formula, symmetry, theory, result, observed
NaCl-type potassium iodide, -, revPBE+D3, elastic constant C33 32.7 GPa; elastic constant C44 2.9 GPa; elastic constant C66 2.9 GPa, "C44 3.8 GPa (single crystal, 298 K)"
K3B6O10Br, R3m, r2SCANh, calculated band gap 6.7 eV, -
elpasolite cesium silver bismuth bromide, -, DFT-LDA, isotropic shear modulus 11.3 GPa; isotropic Young's modulus 30.4 GPa; isotropic Poisson's ratio 0.346; elastic constant C11 59.1 GPa; elastic constant C12 20.0 GPa; elastic constant C13 20.0 GPa, "Young's modulus 22.6 GPa, C11 44.52 GPa (single crystal, inelastic X-ray scattering), C12 19.4 GPa (single crystal, 293 K, Brillouin light scattering)"
LaCuOTe, P4/nmm, r2SCAN0, lattice constant a 4.175 Å; lattice constant c 9.404 Å, "a = 4.178 Å (single crystal, 153 K, single-crystal X-ray diffraction)"